Computed values

zinc-blende BN, +3% axial strain along [111] at fixed cross-section | GGA-PBEsol | lowest optical phonon at the zone centre (negative if imaginary) 955.5 cm⁻¹
rock-salt SnTe (Fm-3m) | GGA-PBE | volume 33 Å³ per atom [expt.: volume = 31.11 Å³/atom (diffraction)]
rock-salt ZrN (Fm-3m) | LDA | formation energy -2.2 eV per atom [expt.: formation enthalpy = -365.3 kJ/mol (298.15 K)]
BaSrNF (R3m) | GGA-PBEsol | formation energy -1.9 eV per atom